First-principles data

Calculations on Al4AgNiMn2 (Pmmm) with DFT-r2SCAN yield a mean density of states in a window of roughly ±0.2 eV centred on EF of 0.445 states/eV per atom, a spin polarization near EF of 4.41 % and a largest single-site spin moment (m_max) of 3.073 μ_B.
Calculations on simple cubic Sn with DFT-PBEsol yield a D_calc of 7.048 g/cm³, a mean nearest-neighbour distance of 3.035 Å, an a-axis lattice constant of 3.035 Å and an average distance from the Sn site to its 6 nearest neighbors of 3.035 Å. When Sn (white tin, I41/amd) is measured, the density is 7.29 g/cm³ (288 K).
Calculations on InCuAgIr (Pmmm) ((001) biaxial strain, ε = -1.5%) with DFT-PBEsol yield a mean atomic volume of 15.1 Å3/atom.
Calculations on a 2D slab of Sb2S3 (strained -2% along both in-plane axes) with r2SCAN+D4 yield a calculated minimum vertical band gap of 1.598 eV.
Calculations on TiHf2C3 (I4/mmm) with DFT (LDA) yield a mean density of states in a window of roughly ±0.2 eV centred on EF of 0.136 states/eV per atom.
With rigid-ion Morse (force field), we obtain for thortveitite (Sc2Si2O7) ((001) biaxial strain, ε = -2%) an E_strained − E_unstrained of 7.256 meV atom⁻¹ and a mean in-plane stress σ∥ (positive = tensile) of -5.134 GPa.
With LAK, we obtain for Sn2SSe (R-3m) ((11-20) biaxial strain, ε = -1%) a mean atomic volume of 27.4 Å3/atom.
With DFT-PBE, we obtain for CeOTe (P3m1) (+1.6% (11-20) biaxial strain, out-of-plane dimension fixed) (remark: doubtful) a mean density of states in a window of roughly ±0.2 eV centred on EF of 0.721 states/eV per atom and a spin polarization near EF of 37.18 %.
Calculations on Sn3N4 (I-43d) with PBE+rVV10L yield a mean atomic volume of 14.9 Å3/atom.
Calculations on Cr3SiP (Pnma) with DFT-PBE yield a ΔEf of -0.30 eV per atom.
Calculations on ilmenite SnCdO3 with DFT-PBEsol yield a relative total energy (C2/m phase taken as zero) of -96.35 meV atom⁻¹.
With B3LYP, we obtain for AlGaO3 (R3m) a calculated E_gap of 4.78 eV. Measurements on AlGaO3 (alloy, R-3c) find a band gap of 6.45 eV (film, XPS energy-loss onset).
With MACE-MPA-0 (machine-learned potential), we obtain for GdLa3O6 (P3m1) a single-crystal elastic constant C44 of 54.16 GPa.
With DFT-PBEsol, we obtain for HgCdSeTe (P3m1) an a-axis lattice constant of 4.467 Å, a lattice parameter c of 7.307 Å, a D_calc of 6.831 g/cm³ and a mean nearest-neighbour distance of 2.690 Å.
Calculations on natroxalate (NaCO2) with DFT-PBEsol yield a minimum optical phonon frequency ω_min at the Γ point (imaginary modes negative) of 56.31 1/cm, an orientationally averaged electronic relative permittivity εr,∞ of 2.359 and an orientationally averaged refractive index in the long-wavelength limit of 1.536. In the lab, it shows a refractive index of 1.524 (at 589 nm, middle principal value).
With DFT-PBE, we obtain for double perovskite InKCs2F6 (+1.5% shear deformation between [110] and [001]) an effective mass of electrons of 0.57 mₑ.
With MACE-MPA-0 (machine-learned potential), we obtain for Sn4Ge9Si3 (Cm) a minimum optical phonon frequency ω_min at the Γ point (imaginary modes negative) of 43.74 1/cm.
Calculations on B1 SrTe (under uniaxial strain of +2.4% in the [001] direction) with GW (G₀W₀@PBE) yield a calculated E_gap of 2.98 eV. In experiments on unstrained SrTe (Fm-3m), the smallest direct gap is 3.6 eV (optical spectroscopy).
With r2SCAN+rVV10, we obtain for W4SSe7 (Cm) (under uniaxial strain of -1.5% in the [100] direction) a mean atomic volume of 20.2 Å3/atom.
With MACE-MPA-0 (machine-learned potential), we obtain for Al3RhTi2 (Pmm2) a mean atomic volume of 15.4 Å3/atom.
Calculations on Ga5AlN6 (Cm) (+2.4% biaxial strain in the (010) plane, other dimensions held) with DFT-PBEsol yield an effective mass of electrons of 0.16 mₑ.
With GFN1-xTB (tight binding), we obtain for Co3PtSi4 (R3) (remark: without LO-TO splitting) a top zone-centre optical mode of 391 1/cm.
Calculations on Sr6Li2SbAsO12 (R-3) ((11-20) biaxial strain, ε = -1.6%) with DFT-PBEsol yield an E_strained − E_unstrained of 4.376 meV atom⁻¹ and a mean in-plane stress σ∥ (positive = tensile) of -3.386 GPa.
With SevenNet-l3i5 (machine-learned potential), we obtain for Sr4ZrO6 (R-3c) a single-crystal elastic constant C44 of 46.83 GPa, a VRH Poisson's ratio of 0.279, a polycrystalline longitudinal elastic wave velocity vl of 5.372 km/s, an isotropic aggregate VS of 2.974 km/s and a Debye temperature from elastic constants of 389.1 K.
With PET-MAD-S 1.6 (machine-learned potential), we obtain for Al2GaPAs2 (P3m1) (under uniaxial strain of -1.5% in the [0001] direction) a mean atomic volume of 21.8 Å3/atom.
Calculations on PbZrSr2O6 (P4/mmm) with DFT (LDA) (remark: doubtful: it includes the strain energy of another functional's geometry) yield a ΔEf of -2.83 eV per atom.
With DFT-PBEsol, we obtain for FePtNi6 (Pmm2) a mean density of states in a window of roughly ±0.2 eV centred on EF of 1.250 states/eV per atom, a spin polarization near EF of -69.30 % and a largest single-site spin moment (m_max) of 2.861 μ_B.
Calculations on RuTaN2 (P-6) with DFT-PBE yield a mean density of states in a window of roughly ±0.4 eV centred on EF of 0.654 states/eV per atom.
Calculations on Al (Fm-3m) with PET-MAD-S 1.6 (machine-learned potential) yield a mean atomic volume of 15.9 Å3/atom. In the lab, Al (Fm-3m) shows a volume of 16.60 Å³/atom (diffraction).
Calculations on matlockite-type BiOI with r2SCAN+D3(BJ) (remark: doubtful: it includes the strain energy of another functional's geometry) yield a ΔEf of -1.20 eV per atom.
Calculations on Al3In3N4P2 (P3m1) with PBE+D3(BJ) yield a ΔEf of -0.41 eV per atom.
Calculations on Ag3Pd3Fe2 (P4mm) (fixed Fe2Co3Ag3 cell) with DFT-PBEsol yield a total magnetic moment per atom of 0.91 μB/atom.